Calculated properties

Crystal  Space group  System  Functional  Remark  Calculated band gap E$_{g}$ [eV]  observed
chalcopyrite CuInS2  I-42d  -  PBEsol+D3(BJ)  doubtful: so small a gap may close between the k-points  0.10  band gap = 1.5 eV (chalcopyrite, 298 K)
trigonal MgCdZn$_{2}$S$_{4}$  P3m1, No. 156  (0001) in-plane biaxial strain of +2%  DFT-HSE06  -  2.64  -
rhombohedral CaTiO$_{3}$  R3m, No. 160  -  HSE06+D3(BJ)-ATM  -  3.85  CaTiO3 (Pnma): band gap = 3.4 eV
α-Ga$_{2}$O$_{3}$  -  +3% [0001]/[1$\bar{1}$00] shear strain  HSE06@PBE  -  4.39  unstrained Ga2O3 (α, corundum, R-3c): band gap = 5.1 eV
monoclinic Rb$_{2}$Cu$_{2}$Cl$_{3}$Br$_{3}$  Cm, No. 8  -  SCAN  -  0.00  -
hexagonal MoP  -  +1.6% uniaxial strain parallel to [0001]  optB88-vdW  -  0.00  unstrained MoP (P-6m2): band gap = 0 eV (a metal, no gap)
orthorhombic Na$_{2}$Si$_{2}$Se$_{5}$  Cmcm, No. 63  (100) in-plane biaxial strain of -1.5%  DFT (LDA)  -  2.19  -
rock-salt CaO  -  +3% biaxial strain parallel to (001), zero out-of-plane strain  GW (G0W0 from PBEsol)  -  5.69  unstrained CaO (Fm-3m): band gap = 6.9 eV (direct, optical)
rhombohedral SnC  R$\bar{3}$m, No. 166  -  DFT (LDA)  -  0.00  -
hexagonal Cs$_{5}$NaSe$_{3}$  P$\bar{6}$2m, No. 189  -  HSE06@PBE  -  2.01  -
SnPtSe$_{4}$  -  2D slab  DFT-PBEsol  -  0.82  -
rhombohedral InGaTe$_{3}$  R3c, No. 161  -  DFT-PBEsol  -  0.00  -